Simulation summary

Task: estimate the r²SCAN result for CrPt3 (P63/mmc) (spins up-down-up-down).
Answer: highest spin magnetic moment among all atomic sites 3.250 Bohr magnetons
When CrPt3 (Pm-3m) is measured, the ordered moment is 2.22 μB (for Cr, 300 K, ordered alloy).

Q: What does HSE06 give for double perovskite Ba2NiMoO6 (Fm-3m)?
A: The highest spin magnetic moment among all atomic sites is 1.746 Bohr magnetons and the optical transition energy (median) is 9.068 eV.
Experiment gives it an ordered moment of 2.04 μB (for Ni, neutron powder diffraction).

Q: What does HSE06 give for monoclinic CmS₂ (P2₁/m)?
A: The highest spin magnetic moment among all atomic sites is 6.735 Bohr magnetons.

Q: What does PBEsol give for monoclinic NaCuMnSe₂ (Cm)?
A: The highest spin magnetic moment among all atomic sites is 3.815 Bohr magnetons.

Q: What does PBEsol+SOC give for cubic CmO₂ (Fm3̄m) (-1.5% biaxial strain parallel to (111), zero out-of-plane strain)?
A: The highest spin magnetic moment among all atomic sites is 5.603 Bohr magnetons and the largest absolute orbital contribution to an atom's magnetic moment is 0.671 Bohr magnetons.

Task: estimate the rVV10 result for monoclinic Mg₂MnIBr₅ (Cm) (ferromagnetic).
Answer: highest spin magnetic moment among all atomic sites 4.494 Bohr magnetons

Q: What does HSE06 give for monoclinic K₆Fe₂O₅ (Cm) (uniaxial [001] strain of +0.8%) (remark: doubtful: the cell may not be fully relaxed)?
A: The highest spin magnetic moment among all atomic sites is 3.573 Bohr magnetons and the strain-induced change in total energy is 0.215 meV atom⁻¹.

Task: estimate the AM05 result for triclinic BiTl₂FeO₆ (P1) (moments aligned ↑↑↓).
Answer: highest spin magnetic moment among all atomic sites 3.639 Bohr magnetons and energy relative to the FM-initialized state -48.48 meV per Fe atom

Task: estimate the LDA result for monoclinic LiVPO₅ (C2/m).
Answer: highest spin magnetic moment among all atomic sites 0.939 Bohr magnetons

Task: estimate the vdW-DF-C09 result for NiGeO3 (R-3) (R-3 order with 25% unlike pairs).
Answer: highest spin magnetic moment among all atomic sites 1.552 Bohr magnetons

Q: What does PBEsol give for monoclinic LiY₂RuO₆ (C2/m)?
A: The highest spin magnetic moment among all atomic sites is 1.924 Bohr magnetons.

Task: estimate the LDA result for double perovskite strontium copper tellurate.
Answer: highest spin magnetic moment among all atomic sites 0.574 Bohr magnetons
Measurements on it find an ordered moment of 0.69 μB (for Cu, at 1.5 K, by neutron diffraction).

Task: estimate the r²SCAN result for rhombohedral Ba₃NiO₄ (R3̄c) (under biaxial strain of -0.5% in the (0001) plane).
Answer: highest spin magnetic moment among all atomic sites 1.301 Bohr magnetons

Q: What does r²SCAN give for GdNbO4 (C2/c)?
A: The highest spin magnetic moment among all atomic sites is 6.750 Bohr magnetons.

Task: estimate the vdW-DF-cx result for trigonal SrMnF₆ (P312) (lattice fixed to that of CaMnF₆).
Answer: highest spin magnetic moment among all atomic sites 2.640 Bohr magnetons

Q: What does HSE06+D3(BJ) give for CuZrF6 (I4/m)?
A: The highest spin magnetic moment among all atomic sites is 0.865 Bohr magnetons.